{"formula": "zirconium tin carbide MAX phase", "xc": "optB88-vdW", "bulk modulus [GPa]": 132}
{"formula": "B1 lithium bromide", "xc": "r2SCAN0", "TO phonon at Γ [cm⁻¹]": 158, "experimental value": "zone-centre TO phonon = 170.9 cm⁻¹ (300 K)"}
{"formula": "wolframite-type magnesium molybdate", "xc": "PBE+U", "electronic permittivity": 4.73}
{"formula": "rock-salt barium monoxide", "sg": "Fm-3m", "xc": "rVV10", "bulk modulus [GPa]": 74, "experimental value": "bulk modulus = 68.5 GPa"}
{"formula": "rock-salt ytterbium arsenide", "xc": "HSE06+D3", "lattice constant a [Å]": 5.680, "experimental value": "a = 5.698 Å (NaCl type)"}
{"formula": "calcite calcium carbonate", "case": "on the r2SCAN+rVV10 structure", "xc": "r2SCAN", "remark": "of the electrons alone, at long wavelengths", "refractive index": 1.63, "birefringence": 0.173, "experimental value": "refractive index = 1.59 (293 K, average value), size of the birefringence = 0.172 (calcite, optically negative)"}
{"formula": "B27-titanium monoboride", "xc": "r2SCAN0", "net magnetic moment [μB/atom]": 0.00}
{"formula": "orthoferrite SmFeO3", "sg": "Pnma", "xc": "rev-vdW-DF2", "lattice constant a [Å]": 5.666, "lattice constant b [Å]": 7.662, "lattice constant c [Å]": 5.354, "experimental value": "a = 5.402, b = 5.591, c = 7.711 Å (orthorhombic perovskite, 300 K, Pbnm setting, powder XRD, on the paper's own axes)"}
{"formula": "spinel LiTi2O4", "sg": "Fd-3m", "xc": "revPBE+D3", "lattice constant a [Å]": 8.342, "experimental value": "a = 8.391 Å (diffraction)"}
{"formula": "zinc-blende aluminium phosphide", "sg": "F-43m", "xc": "r2SCANh", "isotropic shear modulus [GPa]": 52.5, "isotropic Young's modulus [GPa]": 132, "isotropic Poisson's ratio": 0.260, "elastic constant C11 [GPa]": 140, "elastic constant C12 [GPa]": 67.9, "elastic constant C13 [GPa]": 67.9}
{"formula": "SrHI3O9", "sg": "P21/c", "case": "on the r2SCAN structure", "xc": "evGW0", "calculated least direct gap [eV]": 5.61}
{"formula": "spinel mercury chromium selenide", "xc": "AM05", "spin moment of Cr [μB]": 2.80, "experimental value": "ordered moment = 3 μB (for Cr, 2 K, saturation magnetization per Cr ion)"}